Simulation summary

ThSe₃ in Pnma, No. 62 was studied in DFT (r2SCAN), where its volume equals 30.3 Å³ per atom. In the lab, Cr5KS8 (C2/m) shows a volume of 18.20 Å³/atom (diffraction). Cr₅KS₈ in C2/m, No. 12 was studied in DFT (r2SCAN), where its volume equals 18.6 Å³ per atom. Within DFT (r2SCAN), FeMn₃Sb₄ in Cmce, No. 64 is found to have a volume of 21.0 Å³ per atom. As measured, Ba2As (I4/mmm) has a volume of 38.07 Å³/atom (diffraction). Within r²SCAN+rVV10, Ba₂As in P-3m1, No. 164 is found to have a volume of 52.7 Å³ per atom.